Simulation summary

Calculations on monoclinic calcium metavanadate (CaV₂O₆) [C2/m] with HSE06+BSE yield a binding energy Eb of the lowest-energy direct exciton of 1.802 eV, an EX (lowest bright state) of 2.708 eV and a RI at 589 nm (incl. excitons) of 2.131. With PET-OMat-S (machine-learned potential), we obtain for tetragonal Ga₆PtNiCo₄ [I4/mmm] (external pressure of 5 GPa) a mean atomic volume of 12.3 Å³ per atom. Calculations on CsYSe2 [R3m] with DFT-r2SCAN (remark: doubtful) yield a directionally averaged hole effective mass (harmonic mean) of 0.574 mₑ. With HISS, we obtain for monoclinic cadmium metatantalate (CdTa₂O₆) [C2/m] a calculated band-gap energy of 6.22 eV. Calculations on tetragonal LiNaCs₂Se₂ [P-4m2] with TM yield a mixing enthalpy with respect to P4/nmm CsNaSe and P4/nmm CsLiSe of 22.37 meV per atom. With DFT-HSE06, we obtain for MoNb3C2N2 [P4/mmm] a calculated band-gap energy of 0.00 eV. Calculations on trigonal W₃Hf₂CN₄ [P3m1] with PET-OMat-S (machine-learned potential) yield a formation energy per atom of -0.77 eV atom⁻¹. Calculations on monoclinic silver thiogallate (AgGaS₂) [Cc] with PET-OMAD-S (machine-learned potential) yield a mean atomic volume of 21.0 Å³ per atom. Experiment gives AgGaS2 (I-42d) a volume of 21.15 Å³/atom (diffraction). With DFT-HSE06, we obtain for HfAuIn [F-43m] (remark: doubtful: it includes the strain energy of another functional's geometry) a formation energy per atom of -0.48 eV atom⁻¹. With HISS, we obtain for tetragonal Pb₂Ni₂BaO₇ [I4/mmm] (using the BaNi₂Sn₂O₇ cell parameters) (remark: doubtful) a calculated band-gap energy of 1.85 eV. Calculations on Al2BAs3 [I-4m2] with DFT-PBEsol yield a Voigt–Reuss–Hill shear modulus of 49.40 GPa, a VRH-averaged elastic modulus E of 124.4 GPa, an elastic stiffness constant C11 of 158.4 GPa, an elastic stiffness constant C12 of 30.60 GPa and an elastic stiffness constant C13 of 60.59 GPa. With DFT-HSE06, we obtain for tetragonal CrCo₂Se₄ [P-42m] (remark: doubtful) a net magnetic moment μ of 0.57 μ_B/atom. Calculations on rhombohedral NiNa₂O₂ [R-3m] (using the Ag₂NiO₂ cell parameters) with rev-vdW-DF2 yield a net magnetic moment μ of 0.23 μ_B/atom. With DFT-r2SCAN, we obtain for CaBa4Se3S2 [Cm] a mean atomic volume of 33.3 Å³ per atom. Calculations on tetragonal Ag₂MgGeS₄ [P-42m] (using the MgAg₂SnS₄ cell parameters) with DFT-HSE06 yield a calculated band-gap energy of 1.67 eV. Calculations on rhombohedral PbHgF₆ [R-3] with DFT-PBEsol yield an average nearest-neighbor distance of 2.115 angstrom and an average Pb-site bond length (6 nearest neighbors) of 2.091 angstrom.